Computed values

r²SCAN gives LuLaO$_2$ (R$\bar{3}$m) a lattice constant a of 3.396 Å, a c-axis length of 18.08 Å, a density ρ of 9.543 g/cm^3, an average nearest-neighbor distance of 2.376 Å and a shortest interatomic distance of 2.262 Å.

r²SCAN predicts that $\mathrm{Al_{Si}}$ (next to 3 Hf, 1 Si and 5 Ti) in Hf$_2$Ti$_3$Si$_4$ (P2$_1$/c) (6.25% Al) has a lattice constant a of 6.788 Å, a lattice constant b of 6.800 Å, a c-axis length of 6.611 Å, a ⟨d⟩ from the doped site to its 9 NNs of 2.680 Å and a change in average atomic volume of 0.712 %.

r2SCAN+D3(BJ) predicts that zirconium tetrachloride (P2/c) has a lattice constant a of 6.314 Å, a lattice constant b of 7.350 Å, a c-axis length of 6.220 Å, a density ρ of 2.838 g/cm^3, an average nearest-neighbor distance of 2.393 Å and an angle between the a and c axes of the conventional cell of 109.1 °. When it is measured, a = 6.361, b = 7.407, c = 6.256 Å (X-ray diffraction, on the paper's own axes) and the density is 2.8 g/cm³ (specific gravity).

r²SCAN gives $\mathrm{Ca_{Ta}}$ in C15 TaV$_2$ (1 in 8) a lattice constant a of 7.182 Å, a ⟨d⟩ from the doped site to its 16 NNs of 3.121 Å and a change in average atomic volume of 3.445 %.

r²SCAN predicts that Zr$_5$AlC$_2$ (P$\bar{6}$m2) has a lattice constant a of 3.305 Å and a c-axis length of 15.31 Å.

r²SCAN gives Ta$_3$V$_2$N$_5$ (P$\bar{6}$m2) a lattice constant a of 2.873 Å and a c-axis length of 13.91 Å.

r²SCAN gives FrNa2P (Pmmn) a lattice constant a of 4.976 Å, a lattice constant b of 7.057 Å and a c-axis length of 7.468 Å.

r²SCAN predicts that $\mathrm{Ir_{Co}}$ in Sc$_3$CoAl$_5$ (Amm2) (1 in 4) has a lattice constant a of 4.248 Å, a lattice constant b of 11.85 Å, a c-axis length of 6.343 Å, a ⟨d⟩ from the doped site to its 6 NNs of 2.509 Å and a change in average atomic volume of 0.927 %.

r²SCAN gives $\mathrm{N_{As}}$ in chalcopyrite cadmium germanium arsenide (1 in 16) a lattice constant a of 5.938 Å, a c-axis length of 11.01 Å, a ⟨d⟩ from the doped site to its 4 NNs of 2.146 Å and a change in average atomic volume of -3.898 %.

r²SCAN gives $\mathrm{Zr_{Ca}}$ in fluorite calcium fluoride (1 in 8) a lattice constant a of 5.439 Å, a ⟨d⟩ from the doped site to its 8 NNs of 2.357 Å and a change in average atomic volume of -0.040 %.

r²SCAN predicts that $\mathrm{Y_{La}}$ in LaAuBi$_2$ (P4/nmm) (1 in 8) has a lattice constant a of 4.690 Å, a c-axis length of 10.17 Å, a ⟨d⟩ from the doped site to its 12 NNs of 3.353 Å and a change in average atomic volume of -0.791 %.

r²SCAN predicts that Nb substituting for Ti in HfTiZn2 (P4/mmm) (1 in 8) has a lattice constant a of 3.214 Å, a c-axis length of 6.378 Å, a ⟨d⟩ from the doped site to its 8 NNs of 2.757 Å and a change in average atomic volume of 0.398 %.

r²SCAN predicts that Ta$_2$Co$_3$Sn (P6$_3$/mmc) has a lattice constant a of 4.980 Å, a c-axis length of 7.813 Å, a density ρ of 13.01 g/cm^3, an average nearest-neighbor distance of 2.506 Å and a shortest interatomic distance of 2.320 Å.

r²SCAN gives $\mathrm{As_{Se}}$ in MgZnSeTe (R3m) (1 in 7) a lattice constant a of 4.262 Å, a c-axis length of 21.09 Å, a ⟨d⟩ from the doped site to its 4 NNs of 2.490 Å and a change in average atomic volume of 0.046 %.

r²SCAN gives Cu substituting for Cd (site 1 of 3) in Mg2Cd3ZnS6 (P3m1) (1 in 12) a lattice constant a of 4.024 Å, a c-axis length of 19.81 Å, a ⟨d⟩ from the doped site to its 4 NNs of 2.326 Å and a change in average atomic volume of -1.483 %.

r²SCAN predicts that $\mathrm{Pb_{Ga}}$ in LaGa (C2/c) (1 in 14) has a lattice constant a of 4.620 Å, a lattice constant b of 11.56 Å, a c-axis length of 4.270 Å, a ⟨d⟩ from the doped site to its 2 NNs of 2.844 Å and a change in average atomic volume of 1.645 %.